Crystal; Space group; System; Method; Remark; Top optical phonon [cm⁻¹]; lab value
IrO2; P42/mnm; at 12 GPa; DFT (PBEsol); without LO-TO splitting; 814; IrO2 (rutile, P42/mnm) at ambient pressure: highest zone-centre phonon = 752 cm⁻¹ (Raman scattering)
BPS4; I-4; -; MACE-MPA-0 (machine-learned potential); without LO-TO splitting; 579; -
hexagonal titanium tungsten nitride (TiWN2); P-6m2; with the lattice vectors of HfWN2; r2SCAN meta-GGA; without LO-TO splitting; 565; -
cubic F6K2Si; -; -; DFT (PBEsol); without LO-TO splitting; 724; highest zone-centre phonon = 722 cm⁻¹ (cubic, powder, infrared and INS)
GaBAsSb; R3m; +2.4% biaxial strain in the (0001) plane, other dimensions held; MACE-MPA-0 (machine-learned potential); without LO-TO splitting; 383; -
osbornite (NTi); -; -; DFT (PBEsol); without LO-TO splitting; 536; -
cubic calcium selenide (CaSe); Fm-3m; with the lattice vectors of PbSe; DFT (PBE); without LO-TO splitting; 118; unstrained CaSe (Fm-3m): highest zone-centre phonon = 168 cm⁻¹ (single crystal, infrared reflection)
cubic lithium silver germanide (LiAg2Ge); Fm-3m; -; DFT (PBEsol); without LO-TO splitting; 327; -
tetragonal ruthenium nickel germanide (RuNiGe2); P4/mmm; -; PET-OMat-S (machine-learned potential); without LO-TO splitting; 247; -
Pb2SnS2Se; I4/mmm; +1.5% biaxial strain in the (001) plane; DFT (PBEsol); without LO-TO splitting; 177; -
ferroelectric LiNbO3; R3c; at p = 8 GPa; DFT (PBEsol); without LO-TO splitting; 900; LiNbO3 (R-3) at ambient pressure: highest zone-centre phonon = 738 cm⁻¹ (powder, Raman scattering)
rhombohedral tungsten titanium nitride (WTiN); R3m; -; DFT (PBEsol); without LO-TO splitting; 615; -